First-principles data

## Heusler LuCu₂In (space group Fm-3m, No. 225), under +1.5% shear between [110] and [001]
DFT-PBE results
density of states within about 0.2 eV of the Fermi level: 0.321 states/eV per atom
mean Fermi velocity: 7.253 10⁵ m/s

## chalcopyrite magnesium silicon nitride (space group I-42d, No. 122)
DFT-PBEsol results
energy of formation: -1.42 eV/atom

## HfSiO4 (space group C2), at 4 GPa
DFT-PBEsol results
remark: doubtful
mean electron mass: 1.03 m_e

## cubic perovskite yttrium orthoaluminate (space group Pm-3m, No. 221)
optB88-vdW results
mean electron mass: 0.47 m_e

## hexagonal lutetium(III) oxide (space group P6/mmm, No. 191)
DFT-PBEsol results
remark: without LO-TO splitting
top optical phonon: 691 cm-1
experiment: Lu2O3 (Ia-3): highest zone-centre phonon = 612 cm⁻¹ (Raman)

## TiAgGa2 (space group Fm-3m)
DFT-PBE results
longitudinal speed of sound in a polycrystal: 3.871 km/s
transverse speed of sound in a polycrystal: 1.412 km/s
elastic Debye temperature: 186.5 K

## hexagonal LaY (space group P-6m2, No. 187)
DFT (LDA) results
density: 6.046 g/cm³
mean distance to the nearest neighbour: 3.522 Å
lattice constant a: 3.552 Å
lattice constant c: 5.726 Å
mean distance from the La site to its 12 nearest neighbours: 3.537 Å

## orthorhombic Ba₃SrZr₂O₈ (space group Amm2, No. 38), uniaxial strain ∥ [001]: +3%
DFT-PBEsol results
energy relative to the unstrained cell: 7.051 meV/atom
uniaxial stress, positive in tension: 4.621 GPa

## orthorhombic Ba₂SrHf₃O₉ (space group Cmmm, No. 65)
DFT-PBE results
mean electron mass: 0.48 m_e

## HfWO5 (space group Pmn21), +1% biaxial strain in the (010) plane
DFT (LDA) results
lattice constant a: 3.850 Å
lattice constant b: 3.852 Å
lattice constant c: 13.26 Å
density: 7.471 g/cm³
mean distance to the nearest neighbour: 1.891 Å
shortest distance from W to its first shell of neighbours: 1.781 Å

## ε-zirconium dihydride (space group I4/mmm, No. 139)
DFT (LDA) results
density of states within about 0.2 eV of the Fermi level: 0.188 states/eV per atom
Drude plasma energy (mean over directions): 3.776 eV
Drude plasma energy (in the basal plane): 3.717 eV
Drude plasma energy (along c): 3.892 eV
resistivity times mean free path, ρλ (mean over directions): 19.56 10⁻¹⁶ Ω m²
resistivity times mean free path, ρλ (in the basal plane): 20.20 10⁻¹⁶ Ω m²

## TiSiO4 (space group P21), on the lattice of GeSiO4
DFT-PBE results
mean distance to the nearest neighbour: 1.692 Å
mean distance from the Ti site to its 4 nearest neighbours: 1.817 Å